Simulation summary

| compound | symmetry | theory | enthalpy of formation [eV atom⁻¹] | measured |
|---|---|---|---|---|
| CsCl-type TmCd | - | DFT (r2SCAN) | -0.38 | - |
| Cu₂In₂Se₃S | C2, monoclinic | DFT (r2SCAN) | -0.58 | - |
| SrLaGa₃O₇ | Cmm2, orthorhombic | DFT (r2SCAN) | -2.68 | - |
| double perovskite La₂MnTiO₆ | - | DFT (r2SCAN) | -3.34 | - |
| Sr₃TiO₅ | Pmmn, orthorhombic | DFT (r2SCAN) | -3.19 | - |
| Co₄Zn | I4/m, tetragonal | DFT (r2SCAN) | 0.04 | - |
| Mg₃CuZn₂Sn₃ | P3m1, trigonal | DFT (r2SCAN) | -0.16 | - |
| Sr4Mg3CdCo4(PO4)8 | P1 | r2SCAN+U | -2.68 | - |
| NaGaSi2O6 | C2/c | hybrid DFT (HSE06) | -2.56 | - |
| CeRhIn4Sb | P4/mmm | r2SCAN+rVV10 | -0.59 | - |
| Pd17In4Se4 | I4/m | DFT (r2SCAN) | -0.43 | - |
| Y2CoC | Cmcm | DFT (r2SCAN) | -0.17 | - |
| WO₃ | Pnma, orthorhombic | hybrid DFT (HSE06) | -2.12 | WO3 (P21/c): formation enthalpy -842.9 kJ/mol |
| Be16GeSi15As32 | I-4 | r2SCANh | -0.31 | - |
| Ta6Zn7 | R-3m | DFT (r2SCAN) | -0.15 | - |
| Ta₂MnB₂ | P4/mbm, tetragonal | DFT (r2SCAN) | -0.70 | - |